Crystal & Symmetry & Case & Theory & Calculated direct band gap [eV] & expt. \\
\hline
zinc-blende ZnSe & F-43m & - & PBE & 1.152 & band gap = 2.58 eV (sphalerite, at Γ) \\
ordered W0.5Mo0.5SSe & Pm, no. 6 & - & PBE+D3(BJ) & 1.403 & W0.5Mo0.5SSe (alloy, P63/mmc): optical gap = 1.74 eV (nanostructure, UV-Vis absorbance) \\
spinel ZnIn2O4 & - & - & revTPSS & 1.178 & - \\
NbInBa4O8 & C2/m, no. 12 & at 6 GPa & GLLB-SC & 4.697 & - \\